Computed values

At the GGA-PBEsol level, the (100) surface of beta-PtO2 (space group Pnnm) (11.2 Å film) shows a work function of 6.70 eV. At the HISS level, CaNiGe(100) (space group P4/nmm, no. 129) (12.4 Å thick film) shows a work function of 3.31 eV. At the r²SCAN+rVV10 level, Pb_Bi in a sheet of SiBiTe3 (1/6 substitution) (remark: doubtful) shows a work function of 5.44 eV. At the GGA-PBEsol level, a slab cut parallel to the (11-20) plane of MnFe2Co (roughly 7 angstroms thick) (remark: doubtful) shows a work function of 4.24 eV. According to HSE, the (111) surface of Ti3Ga (space group Pm-3m) (11.5 Å film) has a work function of 4.27 eV. According to DFT-LDA, SrPdSb(11-20) (space group P63/mmc, no. 194) (11.2 Å thick film) has a work function of 4.20 eV. At the BEEF-vdW level, a slab cut parallel to the (100) plane of Cr4Ru (slab thickness ca. 10 Å, Miller indices {210} in the underlying cubic lattice, W substitution at the outermost Cr positions) shows a work function of 4.50 eV. According to r²SCAN, a slab cut parallel to the (010) plane of IrGa2O6 (approximately 10 Å thick, indexed in the unit cell of the ordered structure) has a work function of 6.83 eV. At the r²SCAN level, the (100) surface of LaIrSbO (space group P4/nmm) (12.6 Å film) shows a work function of 3.49 eV. According to HSE, ZrCoSi3(100) (space group Cmmm, no. 65) (3.8 Å thick film) has a work function of 4.27 eV. At the BEEF-vdW level, Au5Ag2Cu(100) (space group I4/mmm, no. 139) (10.0 Å thick film) shows a work function of 4.92 eV. According to r²SCAN, CoGa2(001) (space group Cmcm, no. 63) (22.4 Å thick film) has a work function of 4.28 eV. According to BEEF-vdW, CrSnO4(100) (space group I-4m2, no. 119) (5.7 Å thick film) has a work function of 5.41 eV. At the HSE level, PtNi2Ga(100) (space group I-4m2, no. 119) (3.7 Å thick film) shows a work function of 4.89 eV. According to GGA-PBEsol, Ba3Sr2In4(10-11) (space group P-3m1, no. 164) (4.6 Å thick film) has a work function of 2.66 eV. At the GGA-PBEsol level, Hf2WIrO8(010) (space group Cmm2, no. 35) (10.2 Å thick film) shows a work function of 4.63 eV. According to DFT-LDA, the (100) surface of VCo2NiSi5 (space group Imm2) (5.6 Å film) has a work function of 4.74 eV. At the r²SCAN+rVV10 level, Ti5In2Bi(100) (space group I4/mmm, no. 139) (6.3 Å thick film) shows a work function of 4.19 eV. According to HISS, a slab cut parallel to the (100) plane of AgNiO2 (thickness ≈ 10 Å, indices referred to the ordered cell, Se substituted for the outermost O) (remark: doubtful: this k-mesh is coarse for a metal) has a work function of 4.97 eV. At the WC level, the (001) surface of Y3Se2S2 (space group C2/m) (20.4 Å film) shows a work function of 3.89 eV. At the GGA-PBEsol level, MnP-type IrSi(110) (7.0 Å thick film) shows a work function of 4.93 eV. In the lab, IrSi (Pnma) shows a work function of 5.08 eV (photoemission in UHV). At the HSE level, Ta8W(100) (space group I4/mmm, no. 139) (9.8 Å thick film) shows a work function of 3.80 eV. At the GGA-PBEsol level, Fe2Pt3(010) (space group Fdd2, no. 43) (6.5 Å thick film) shows a work function of 4.85 eV. At the GGA-PBEsol level, the (100) surface of Nb2Fe (space group I4/mcm) (12.0 Å film) shows a work function of 3.50 eV. At the r²SCAN level, the (110) surface of FeRh2Al3 (space group P4/mmm) (4.1 Å film) shows a work function of 4.66 eV. According to GGA-PBEsol, Sc5C(11-20) (space group R-3m, no. 166) (9.8 Å thick film) has a work function of 3.11 eV. According to MS-PBEl, marcasite-type NiSe2(100) (4.8 Å thick film) has a work function of 4.78 eV. According to r²SCAN+rVV10, VHfTaC3(100) (space group I4mm, no. 107) (9.4 Å thick film) has a work function of 3.89 eV. At the GGA-PBEsol level, BaPdP(11-20) (space group P63/mmc, no. 194) (8.3 Å thick film) shows a work function of 3.21 eV. According to GGA-PBEsol, Ba5Ga(110) (space group P4/mmm, no. 123) (8.8 Å thick film) has a work function of 2.48 eV. According to r²SCAN, the (11-20) surface of IrRhCoCu (space group P3m1) (4.0 Å film) (remark: doubtful) has a work function of 4.46 eV. According to HSE, Y2Pd2In(100) (space group P4/mbm, no. 127) (15.3 Å thick film) has a work function of 3.18 eV.